Computed values

ZrAuCl6 in P-1, under biaxial strain of -3% in the (010) plane, other dimensions fixed | optB88-vdW | calculated electronic band gap 0.00 eV
LaNaS2 in R3m, in the unit cell of LaInS2 | LDA | calculated electronic band gap 2.62 eV
KRhSe2 in R-3m | HSE06 | calculated electronic band gap 1.79 eV
ZrGeSb in P4/nmm, uniaxially strained by +2% along [001] | LDA | calculated electronic band gap 0.00 eV
MgTaPd6 in P4/mmm | HSE06 | calculated electronic band gap 0.00 eV
Na2HPS4 in Cm | PBEsol | calculated electronic band gap 2.38 eV
ZnSiN2 in P3m1 | AM05 | calculated electronic band gap 0.81 eV
MnHfCl6 in R-3 | HISS | calculated electronic band gap 5.26 eV
AgAuAl2O4 in P-6m2 | HSE06 | calculated electronic band gap 1.41 eV
CoAu3 in R-3m | AM05+SOC | calculated electronic band gap 0.00 eV
Ba5Te3SSe in Cm, [001]–[010] shear strain: +3.6% | HSE06 | calculated electronic band gap 2.32 eV
KClF2 in C2/m | AK13 | calculated electronic band gap 4.48 eV
Cu2GaAlSe4 in I-4 | RS-DDH | calculated electronic band gap 1.63 eV; vs observed: CuAl0.5Ga0.5Se2 (alloy): band gap 2.21 eV (single crystal, 10 K, from A exciton series, wavelength-modulated reflectivity)
NiCu3Ag2 in P-3m1, uniaxially strained by +1% along [0001] | HSE06 | calculated electronic band gap 0.00 eV
Ta2Se in P4/nmm | vdW-DF | calculated electronic band gap 0.00 eV; vs observed: band gap 0 eV (a metal, no gap)
barium monosilicide in Cmcm | HISS | calculated electronic band gap 0.00 eV
BaPtP2 in P2/m | HISS+SOC | calculated electronic band gap 0.00 eV
Cu2In in Cmcm, at 8 GPa | HSE06 | calculated electronic band gap 0.00 eV
K3BO3 in P63/m | HISS | calculated electronic band gap 3.31 eV
Sr2Hf3O8 in C2/m, at a pressure of 4.5 GPa | GW (G₀W₀@HSE06) | calculated electronic band gap 6.76 eV
VInF3 in Pm-3m, -3% biaxial strain in the (111) plane | evGW@r2SCAN | calculated electronic band gap 3.24 eV
Sn5Pb3O12 in P1 | HISS | calculated electronic band gap 1.23 eV
Hg5SSe2Te2 in R3m | M05 | calculated electronic band gap 0.80 eV
Ba3Lu2O6 in I4/mmm, in the unit cell of Ba3In2O6 | HSE06 | calculated electronic band gap 3.86 eV
Cu2CrScO4 in C2/m | PBEsol+DMFT | calculated electronic band gap 1.78 eV
zirconium disulphide in P63mc, uniaxially strained by +3.6% along [0001] | rev-vdW-DF2 | calculated electronic band gap 1.03 eV; vs observed: unstrained ZrS2 (phase not stated): band gap 1.68 eV (single crystal, 298 K, indirect, E perpendicular to c, optical transmission)
Mg3Sb2O8 in R-3m | OFR2 | calculated electronic band gap 1.43 eV
TaTi2N3 in Amm2 | HSE06 | calculated electronic band gap 0.00 eV
Y2Ga2Al3As7 in R3m, in the unit cell of In2Ga2Al3As7 | r2SCAN+D3(BJ) | calculated electronic band gap 1.43 eV
magnesium dicarbide in P42/mnm | AM05 | calculated electronic band gap 2.47 eV
lithium fluorosulfate in C2/m, biaxially strained by -1.5% in the (001) plane | DD-RSH-CAM | calculated electronic band gap 12.07 eV
Ag5Zn in P-6m2 | HSE06 | calculated electronic band gap 0.00 eV